Pr3Si2S8Cl (C2/c): calculated and measured properties

Volume. Calculations give 23.75 Å³/atom with r2SCAN and 23.31 Å³/atom with r2SCAN+rVV10. Measurements give 23.02 Å³/atom (diffraction).

Density. Calculations give 3.92 g/cm³ with r2SCAN+rVV10 and 3.84 g/cm³ with r2SCAN. Experiment gives 3.972 g/cm³ (single crystal, X-ray density).